Computed values

With r²SCAN+rVV10, we obtain for CsZnBiAs in I4/mmm, #139 a total magnetic moment per atom of 0.00 μ_B/atom.
Calculations on Li₃GeAs₃Te₇ in R3, #146 with r2SCAN yield a V/N of 26.9 Å^3/atom.
With PBEsol, with the gap widened to HSE06's, we obtain for SmBi₃O₆ in R3, #146 (remark: 4f levels left out) an ε∞ (scissor-corrected to the HSE06 gap) of 5.5 and a static dielectric constant with the band gap corrected to the HSE06 value of 29.5.
Calculations on ZnSnO₂ in Cmc2₁, #36 with r²SCAN+rVV10 yield a total magnetic moment per atom of 0.00 μ_B/atom.
With PBEsol, we obtain for NiOsTe₄ in P2₁/c, #14 a bulk modulus B0 of 108 GPa.
With r²SCAN, at 300 K with vibrations, we obtain for LaNbO4 in P2/c a V(300 K) from r2SCAN with phonon contributions of 13.93 Å^3/atom. As measured, LaNbO4 (C2/c) has a volume of 13.95 Å³/atom (diffraction).
With HSE06, we obtain for AlGe in Pbca, #61 (temperature: 300) a relative weight of four-phonon processes in the scattering of heat-conducting phonons at 300 K with the HSE06 hybrid functional of 7 % and a Λ50 at 300 K (phonon BTE, HSE06) of 115.7 nm.
With r²SCAN+U, we obtain for ZnMn₃Al₈O₁₆ in P-4m2, #115 (temperature: 300) a relative weight of four-phonon processes in the scattering of heat-conducting phonons at 300 K (r2SCAN+U Boltzmann transport) of 2.4 % and a Λ50 (r2SCAN+U phonon BTE, 300 K) of 67.9 nm.
With r²SCAN+U+rVV10, without spin-orbit coupling, over all directions, we obtain for NiO₂ in Fd-3m, #227 an electron band mass of 0.92 m₀.
Calculations on HgTe₅ in P3₂21, #154 with r²SCAN+rVV10 yield a mass density of 6.97 g/cm³, a signed distance to the hull of all other phases (positive above) of 11 meV atom⁻¹ and a crystal binding energy relative to isolated atoms of 2.23 eV atom⁻¹.
With r²SCAN+U, we obtain for NaLiMo₂O₄ in C2/m, #12 a mass density of 5.40 g/cm³ and a signed distance to the hull of all other phases (positive above) of 17 meV atom⁻¹.
Calculations on InTeSe in P2₁/c, #14 with HSE06, on the structure from r²SCAN+rVV10, of the electrons alone, at long wavelengths yield a birefringence Δn calculated with HSE06 of 1.085 and an index of refraction calculated with HSE06 of 3.399.
With r²SCAN+U, we obtain for MnFeO₃ in Ibca, #73 a modulus of rigidity (G) of 81 GPa and a Young's modulus of 212 GPa.
Calculations on Be₂SiO₄ in Pc, #7 with r²SCAN, Reuss's bound at 300 K yield a bulk modulus in the Reuss approximation at T = 300 K from the r2SCAN meta-GGA of 138.9 GPa. When Be2SiO4 (phenakite, R-3) is measured, the bulk modulus is 201 GPa (single crystal, isothermal, single-crystal XRD compression).
With r2SCAN, we obtain for the (20-21) Ti₃Mn₃GaGe₂ surface in P-62m, #189 an electron work function of 4.24 eV.
Calculations on GeSiAs2 in P2/m with r2SCAN yield a static k value of 7.9.
With r²SCAN+rVV10, we obtain for Ba₂SiP₄ in I-42d, #122 a mass density of 3.93 g/cm³, a signed distance to the hull of all other phases (positive above) of -24 meV atom⁻¹ and a crystal binding energy relative to isolated atoms of 4.32 eV atom⁻¹.
With r2SCAN, we obtain for K₄Ag₂InAlAs₄ in C2/m, #12 a mass density of 4.29 g/cm³, a signed distance to the hull of all other phases (positive above) of 31 meV atom⁻¹ and a crystal binding energy relative to isolated atoms of 2.75 eV atom⁻¹.
With r2SCAN, we obtain for YAsO₃ in P2₁/c, #14 a dn_avg/dP of 5.12 10⁻³ per GPa, a highest photoelastic stress coefficient of 7.38 per TPa, a max. AOFM for longitudinal acoustic waves of 3.51 10⁻¹⁵ s³/kg and a maximum Brillouin figure of merit n⁷p²/(ρv) of 263.4 10⁻⁹ m² s/kg.
With r²SCAN+rVV10, we obtain for Hf₅Se₈ in C2/m, #12 a mass density of 8.42 g/cm³, a signed distance to the hull of all other phases (positive above) of 17 meV atom⁻¹, a crystal binding energy relative to isolated atoms of 5.71 eV atom⁻¹ and a Fermi-level density of states of 0.33 per eV per atom.
With r2SCAN, we obtain for the (116) VB surface in I4₁/amd, #141 an electron work function of 3.77 eV.
Calculations on MoBO₃ in R-3c, #167 with HSE06 yield a theoretical band-gap energy of 3.11 eV.
Calculations on the (110) MnAu₃ surface in Pm-3m, #221 with r2SCAN yield a surface energy per unit area of 1.09 J/m2.
Calculations on Ni₁₁Ge₂O₁₆ in P-1, #2 with r²SCAN+U yield a theoretical band-gap energy of 0.26 eV.